Relaxed structures from a DFT study of Er on Hf's site in HfO2 (P21/c)

They can include metastable forms, forms that only their symmetry keeps from distorting, and reference structures, such as a clean host or a free molecule. Many lattices were held, and may come from another functional.

A supercell with the defect (1 Er, 23 Hf and 48 O atoms, charge -1), relaxed in r2SCAN:
72
Lattice="5.95 -5.1583 -5.2013 5.95 5.1583 -5.2013 9.3195 0 5.1823" pbc="T T T"
Er 12.785 0.186 -8.901
O 11.154 1.379 -7.858
O 11.655 -1.397 -7.674
O 8.411 0.833 -6.982
O 13.548 0.861 -6.893
Hf 10.162 -0.205 -6.734
Hf 15.242 -0.221 -6.727
Hf 7.281 -2.792 -6.278
Hf 7.258 2.365 -6.284
O 9.007 -1.717 -6.053
O 14.08 -1.745 -6.028
O 8.99 3.421 -6.025
O 10.799 1.233 -5.297
O 15.891 1.256 -5.312
O 6.149 3.838 -5.168
O 16.373 -1.251 -5.102
O 6.203 -1.244 -5.1
O 11.305 -1.247 -5.095
O 8.019 -3.336 -4.417
O 7.992 1.74 -4.385
O 13.074 1.758 -4.357
Hf 9.722 -2.355 -4.14
Hf 14.811 -2.371 -4.134
Hf 9.739 2.787 -4.123
Hf 14.812 2.797 -4.136
Hf 6.838 0.212 -3.69
Hf 11.929 0.214 -3.687
Hf 17.018 0.219 -3.698
O 18.745 -0.831 -3.466
O 8.582 -0.82 -3.434
O 13.654 -0.847 -3.438
O 8.671 4.287 -3.391
O 10.366 -3.819 -2.716
O 5.265 1.3 -2.722
O 10.359 1.331 -2.71
O 15.439 1.334 -2.724
O 5.794 -1.324 -2.502
O 10.865 -1.322 -2.496
O 15.946 -1.33 -2.513
O 10.926 3.821 -2.491
O 12.656 -4.306 -1.795
O 2.48 0.835 -1.779
O 12.658 0.843 -1.788
O 7.568 0.85 -1.79
Hf 4.209 -0.227 -1.529
Hf 9.292 -0.214 -1.531
Hf 14.384 -0.222 -1.535
Hf 6.407 -2.807 -1.086
Hf 11.499 -2.792 -1.094
Hf 6.398 2.355 -1.086
Hf 11.496 2.362 -1.096
O 8.131 -1.72 -0.825
O 13.21 -1.717 -0.835
O 13.191 3.435 -0.839
O 14.976 -3.87 -0.188
O 4.841 1.243 -0.118
O 9.924 1.246 -0.122
O 15.012 1.229 -0.127
O 5.342 -1.25 0.096
O 10.433 -1.245 0.089
O 12.226 -3.42 0.805
O 7.134 1.728 0.819
O 12.222 1.726 0.807
Hf 13.967 -2.378 1.062
Hf 13.946 2.786 1.056
Hf 5.97 0.209 1.517
Hf 11.069 0.207 1.502
O 12.797 -0.858 1.763
O 7.712 -0.835 1.763
O 9.512 1.323 2.458
O 10.01 -1.333 2.671
Hf 8.432 -0.217 3.662

A supercell with the defect (1 Er, 47 Hf and 96 O atoms, charge -1), relaxed in r2SCAN:
144
Lattice="-4.2297 10.3166 -5.1886 -4.2297 -10.3166 -5.1886 -6.8102 0 10.3962" pbc="T T T"
Er -7.577 0.186 -8.873
O -8.714 -1.397 -7.643
O -6.841 -4.308 -6.971
O -6.813 0.864 -6.867
Hf -10.205 -0.211 -6.698
Hf -8.012 -2.804 -6.265
Hf -8.006 2.351 -6.261
O -6.286 -1.741 -5.999
O -6.283 3.441 -5.997
O -4.525 -9.025 -5.356
O -4.478 -3.903 -5.299
O -9.574 1.24 -5.261
O -4.464 1.256 -5.285
O -4.485 6.384 -5.299
O -9.072 -1.25 -5.061
O -7.274 -3.434 -4.359
O -7.284 6.883 -4.373
O -7.291 1.756 -4.33
Hf -5.535 -7.535 -4.106
Hf -10.636 -2.362 -4.101
Hf -5.552 -2.364 -4.112
Hf -5.551 2.792 -4.108
Hf -5.561 7.943 -4.115
Hf -8.429 -4.951 -3.665
Hf -3.34 -4.94 -3.675
Hf -8.438 0.217 -3.66
Hf -3.345 0.219 -3.675
Hf -8.435 5.369 -3.67
Hf -3.342 5.369 -3.68
O -6.708 -6.015 -3.404
O -11.794 -0.848 -3.397
O -6.713 -0.845 -3.411
O -6.71 4.314 -3.408
O -9.994 -3.83 -2.698
O -4.914 -3.828 -2.704
O -10.005 1.332 -2.679
O -4.919 1.325 -2.7
O -4.914 6.454 -2.712
O -4.983 -8.94 -2.636
O -4.391 -6.474 -2.488
O -9.503 -1.332 -2.472
O -4.421 -1.331 -2.489
O -9.496 3.827 -2.481
O -4.414 3.817 -2.486
O -7.701 -4.32 -1.766
O -2.611 -4.301 -1.779
O -12.794 0.841 -1.759
O -7.71 0.837 -1.755
O -2.62 0.854 -1.785
O -7.703 6.005 -1.769
Hf -5.972 -5.382 -1.515
Hf -11.071 -0.218 -1.496
Hf -5.979 -0.214 -1.513
Hf -5.977 4.941 -1.516
Hf -8.86 -2.799 -1.072
Hf -3.785 -2.795 -1.082
Hf -8.865 2.363 -1.065
Hf -3.771 2.365 -1.074
Hf -8.858 7.525 -1.068
O -7.134 -6.898 -0.813
O -12.233 -1.731 -0.8
O -7.136 -1.74 -0.819
O -2.099 -1.71 -0.818
O -7.137 3.42 -0.817
O -2.068 3.448 -0.811
O -7.145 8.587 -0.803
O -10.415 -3.924 -0.104
O -5.349 -3.913 -0.105
O -10.426 1.246 -0.09
O -5.342 1.249 -0.105
O -10.426 6.412 -0.095
O -5.342 6.405 -0.105
O -9.925 -6.413 0.121
O -4.846 -6.406 0.112
O -9.925 -1.254 0.117
O -4.851 -1.247 0.111
O -9.915 3.918 0.113
O -4.845 3.911 0.113
O -8.131 -8.58 0.834
O -13.22 -3.434 0.829
O -8.134 -3.421 0.83
O -8.133 1.733 0.831
O -3.048 1.734 0.823
O -13.202 1.827 0.804
O -8.13 6.888 0.829
Hf -6.404 -7.525 1.089
Hf -11.481 -2.372 1.099
Hf -6.408 -2.364 1.084
Hf -11.498 2.801 1.082
Hf -6.409 2.791 1.083
Hf -9.288 -4.947 1.528
Hf -9.297 0.21 1.536
Hf -4.202 0.215 1.519
Hf -9.292 5.374 1.532
O -7.557 -5.993 1.772
O -12.549 -0.875 1.831
O -7.557 -0.839 1.778
O -2.487 -0.844 1.774
O -12.639 4.342 1.783
O -7.564 4.31 1.782
O -10.855 -3.832 2.503
O -5.764 -3.824 2.491
O -10.847 1.339 2.509
O -5.771 1.333 2.489
O -10.853 6.497 2.503
O -10.359 -6.482 2.715
O -10.287 -1.336 2.732
O -5.27 -1.334 2.707
O -10.354 3.837 2.723
O -5.27 3.825 2.711
O -10.354 8.991 2.696
O -8.552 -4.303 3.419
O -3.493 0.831 3.428
O -8.548 0.855 3.424
O -8.554 6.003 3.423
Hf -11.929 -5.374 3.693
Hf -6.826 -5.364 3.678
Hf -11.929 -0.219 3.696
Hf -6.831 -0.213 3.679
Hf -11.93 4.94 3.69
Hf -6.837 4.94 3.682
Hf -9.713 -7.947 4.133
Hf -9.714 -2.792 4.126
Hf -9.722 2.365 4.126
Hf -4.63 2.362 4.118
Hf -9.733 7.525 4.125
O -7.974 -6.874 4.351
O -7.985 -1.729 4.385
O -7.994 3.429 4.385
O -6.193 1.248 5.085
O -10.851 8.993 5.241
O -10.795 -6.391 5.309
O -10.794 -1.249 5.317
O -5.693 -1.246 5.302
O -10.784 3.9 5.316
O -8.987 -3.42 6.024
O -8.979 1.723 6.019
Hf -7.262 -2.359 6.28
Hf -7.261 2.792 6.283
Hf -5.062 0.215 6.715
O -8.433 -0.851 6.98
O -8.429 4.301 6.986
O -6.62 1.327 7.671
Hf -7.701 -0.217 8.877

A supercell with the defect (1 Er, 23 Hf and 48 O atoms, charge -1), relaxed in HSE06:
72
Lattice="5.9533 -5.1465 -5.1997 5.9533 5.1465 -5.1997 9.3196 0 5.1751" pbc="T T T"
Er 12.792 0.186 -8.898
O 11.167 1.373 -7.859
O 11.651 -1.391 -7.672
O 8.424 0.848 -6.997
O 13.565 0.877 -6.912
Hf 10.164 -0.203 -6.736
Hf 15.246 -0.22 -6.73
Hf 7.285 -2.786 -6.276
Hf 7.261 2.36 -6.281
O 8.999 -1.694 -6.035
O 14.073 -1.725 -6.013
O 8.982 3.43 -6.009
O 10.811 1.232 -5.3
O 15.904 1.255 -5.316
O 6.143 3.828 -5.166
O 16.369 -1.25 -5.104
O 6.197 -1.244 -5.097
O 11.301 -1.247 -5.094
O 8.034 -3.347 -4.435
O 8.004 1.719 -4.402
O 13.087 1.739 -4.374
Hf 14.813 -2.365 -4.139
Hf 9.723 -2.35 -4.144
Hf 9.74 2.78 -4.126
Hf 14.814 2.792 -4.141
Hf 6.841 0.212 -3.689
Hf 11.933 0.213 -3.688
Hf 17.023 0.219 -3.7
O 18.738 -0.845 -3.456
O 13.647 -0.86 -3.425
O 8.573 -0.835 -3.419
O 8.66 4.257 -3.375
O 10.376 -3.813 -2.721
O 5.274 1.295 -2.725
O 10.369 1.326 -2.715
O 15.449 1.329 -2.73
O 5.787 -1.319 -2.5
O 10.86 -1.317 -2.497
O 15.942 -1.325 -2.516
O 10.92 3.815 -2.492
O 12.669 -4.281 -1.814
O 2.491 0.85 -1.797
O 7.579 0.864 -1.807
O 12.669 0.856 -1.807
Hf 4.208 -0.227 -1.532
Hf 9.292 -0.213 -1.535
Hf 14.385 -0.221 -1.541
Hf 6.411 -2.801 -1.087
Hf 11.503 -2.786 -1.096
Hf 6.4 2.35 -1.087
Hf 11.5 2.358 -1.099
O 8.123 -1.699 -0.812
O 13.203 -1.699 -0.825
O 13.183 3.443 -0.829
O 14.987 -3.859 -0.197
O 4.849 1.242 -0.123
O 9.933 1.246 -0.129
O 15.023 1.227 -0.135
O 5.333 -1.249 0.095
O 10.427 -1.244 0.086
O 12.238 -3.428 0.783
O 7.144 1.709 0.799
O 12.234 1.707 0.785
Hf 13.945 2.781 1.047
Hf 13.967 -2.373 1.054
Hf 5.972 0.209 1.515
Hf 11.072 0.207 1.497
O 12.789 -0.871 1.771
O 7.702 -0.848 1.773
O 9.52 1.318 2.45
O 10.002 -1.328 2.666
Hf 8.43 -0.217 3.654

A supercell with the defect (1 Er, 23 Hf and 48 O atoms, charge -1), relaxed in PBEsol:
72
Lattice="5.9388 -5.1564 -5.1834 5.9388 5.1564 -5.1834 9.2859 0 5.1461" pbc="T T T"
Er 12.751 0.193 -8.872
O 11.126 1.379 -7.829
O 11.637 -1.396 -7.661
O 8.386 0.813 -6.941
O 13.505 0.84 -6.861
Hf 10.145 -0.211 -6.714
Hf 15.21 -0.225 -6.715
Hf 7.26 -2.796 -6.257
Hf 7.239 2.359 -6.263
O 8.997 -1.739 -6.052
O 14.055 -1.764 -6.036
O 8.981 3.399 -6.024
O 10.767 1.231 -5.277
O 15.844 1.253 -5.298
O 6.143 3.842 -5.157
O 6.195 -1.239 -5.094
O 11.282 -1.244 -5.094
O 16.337 -1.248 -5.107
O 7.985 -3.315 -4.387
O 7.964 1.76 -4.356
O 13.031 1.774 -4.338
Hf 9.702 -2.35 -4.134
Hf 14.777 -2.365 -4.134
Hf 9.72 2.793 -4.116
Hf 14.776 2.801 -4.136
Hf 6.817 0.218 -3.681
Hf 11.892 0.219 -3.684
Hf 16.967 0.223 -3.7
O 13.626 -0.828 -3.455
O 18.702 -0.813 -3.487
O 8.57 -0.799 -3.446
O 8.661 4.314 -3.409
O 10.332 -3.815 -2.707
O 5.247 1.303 -2.707
O 10.325 1.332 -2.702
O 15.391 1.336 -2.722
O 5.784 -1.327 -2.507
O 10.84 -1.325 -2.507
O 15.907 -1.332 -2.53
O 10.899 3.815 -2.502
O 12.611 -4.323 -1.786
O 2.464 0.815 -1.757
O 7.538 0.83 -1.774
O 12.614 0.826 -1.781
Hf 4.202 -0.233 -1.528
Hf 9.271 -0.219 -1.536
Hf 14.348 -0.226 -1.547
Hf 6.383 -2.812 -1.089
Hf 11.46 -2.796 -1.102
Hf 6.374 2.348 -1.088
Hf 11.457 2.356 -1.104
O 13.179 -1.733 -0.864
O 13.161 3.416 -0.866
O 8.116 -1.739 -0.848
O 14.925 -3.87 -0.198
O 4.819 1.24 -0.115
O 9.889 1.242 -0.125
O 14.962 1.229 -0.137
O 5.332 -1.247 0.079
O 10.407 -1.243 0.067
O 12.18 -3.401 0.802
O 7.102 1.747 0.822
O 12.175 1.743 0.804
Hf 13.93 -2.371 1.037
Hf 13.908 2.791 1.032
Hf 5.943 0.215 1.502
Hf 11.028 0.212 1.481
O 7.693 -0.817 1.728
O 12.764 -0.84 1.722
O 9.474 1.325 2.443
O 9.981 -1.336 2.638
Hf 8.407 -0.222 3.633
